DFT results

According to HSE06@PBE, the orthorhombic In2AlAsSb2(010) surface (#44) (6.6 Å thick film) has a calculated band gap of 0.8 eV.
At the PBE level, Ga2Al2NAs3 (Cm) shows a calculated band gap of 0.4 eV.
According to r²SCAN, a (110) thin film of silicon(IV) oxide (SiO2) (thickness ~11 Å, S replacing the outermost O atoms) has a calculated band gap of 3.5 eV.
According to SCAN, an isolated sheet of rhombohedral GeBi2Te4 (#166) (1L nanosheet) has a calculated band gap of 1.1 eV. Experimentally, bulk GeBi2Te4 (trigonal, R-3m) has a band gap of 0.19 eV.
At the PBE level, the rock-salt stannous selenide(110) surface (10.6 Å thick film) shows a calculated band gap of 0.0 eV. In experiments on bulk SnSe (Pnma), the band gap is 0.88 eV (polycrystal, 95% dense, UV-Vis-NIR reflectance).
According to HSE03, hexagonal boron monoarsenide (BAs) (#194) has a calculated band gap of 0.0 eV. When BAs (zincblende, F-43m) is measured, the band gap is 1.82 eV.
At the LDA level, a (001) thin film of calcium dichloride (CaCl2) (thickness ~10 Å, Sr replacing the outermost Ca atoms) shows a calculated band gap of 5.0 eV.
According to SCAN, the trigonal HfZr2S6(0001) surface (#164) (8.7 Å thick film) has a calculated band gap of 1.0 eV.
According to HSE06, an isolated sheet of monoclinic MgCdCl2Br2 (#8) (1L nanosheet) has a calculated band gap of 4.9 eV.
According to PBE, monoclinic Zr2Ti3N5 (#12) has a calculated band gap of 0.0 eV.
According to HSE06, the orthorhombic W2MoSi6(001) surface (#21) (19.8 Å thick film) has a calculated band gap of 0.0 eV.
According to HSE06@PBE, Cd2MgS3 (P3m1) has a calculated band gap of 2.5 eV.
At the HSE06 level, InAl2P3 (I-4m2) shows a calculated band gap of 2.3 eV.
According to PBE, the ilmenite magnesium metastannate(0001) surface (13.9 Å thick film) has a calculated band gap of 3.2 eV. In the lab, MgSnO3 (phase not stated) shows an optical gap of 3.38 eV (film, direct allowed, spray-deposited from 1:1 Mg:Sn solution, annealed at 500 C, Tauc plot).
According to PBEsol, the CuPt-ordered GaAlAs2(11-20) surface (14.0 Å thick film) has a calculated band gap of 0.7 eV.
According to HSE06, an isolated sheet of hexagonal boron nitride (BN) (#187) (2 monolayers) has a calculated band gap of 5.7 eV. As measured, BN (P-6m2) has an optical gap of 5.83 eV (film, 1 layer, UV-vis absorption).
According to HSE06@PBE, the beta-trigermanium tetranitride(0001) surface (#176) (4.6 Å thick film) has a calculated band gap of 1.4 eV.
According to LAK, CsKSiF6 (F-43m) has a calculated band gap of 8.0 eV.
At the rVV10 level, the (100) surface of TaSiAs (P4/nmm) (3.5 Å film) shows a calculated band gap of 0.0 eV.
At the LDA level, the (001) surface of KFeSe2 (C2/c) (7.8 Å film) (remark: not the ground state) shows a calculated band gap of 0.0 eV.
According to PBE, a (001) film of Co (about 14 Å thick) has a calculated band gap of 0.0 eV.
According to HSE06@PBE, rhombohedral SnGeSSe (#160) has a calculated band gap of 0.5 eV.
At the PBE level, the tetragonal TaGa2Al(100) surface (#119) (3.8 Å thick film) shows a calculated band gap of 0.0 eV.
At the PBE level, the (110) surface of Ru2CoSn (Fm-3m) (8.8 Å film) shows a calculated band gap of 0.0 eV.
At the HSE06@PBE level, trigonal Hf2Se3S (#164) shows a calculated band gap of 1.1 eV. In the lab, Hf2Se3S (alloy, P-3m1) shows a band gap of 1.35 eV (300 K, optical absorption edge).
At the r2SCAN+D4 level, a (001) thin film of silver monochloride (AgCl) (thickness ~11 Å, Au replacing the outermost Ag atoms) shows a calculated band gap of 0.0 eV.
According to r²SCAN, the (110) surface of NaBi (P4/mmm) (19.2 Å film) has a calculated band gap of 0.0 eV. In experiments on bulk NaBi (P4/mmm), the band gap is 0 eV (a metal, no gap).
At the PBEsol level, a (001) thin film of zinc tungsten oxide (ZnWO4) (thickness ~7 Å, S replacing the outermost O atoms) shows a calculated band gap of 1.9 eV.
According to HSE06, rhombohedral ZnCdSn2O6 (#146) has a calculated band gap of 2.9 eV.
At the PBE level, the rhombohedral In4GaP3Sb2(11-20) surface (#160) (6.4 Å thick film) shows a calculated band gap of 0.4 eV.
At the PBE level, the trigonal TaWN2(11-20) surface (#156) (9.2 Å thick film) shows a calculated band gap of 0.0 eV.
At the HSE06@PBE level, the (110) surface of zinc-blende GaAs (F-43m) (4.1 Å film) shows a calculated band gap of 2.1 eV. Experimentally, bulk GaAs (F-43m) has a band gap of 1.42 eV (300 K, bulk).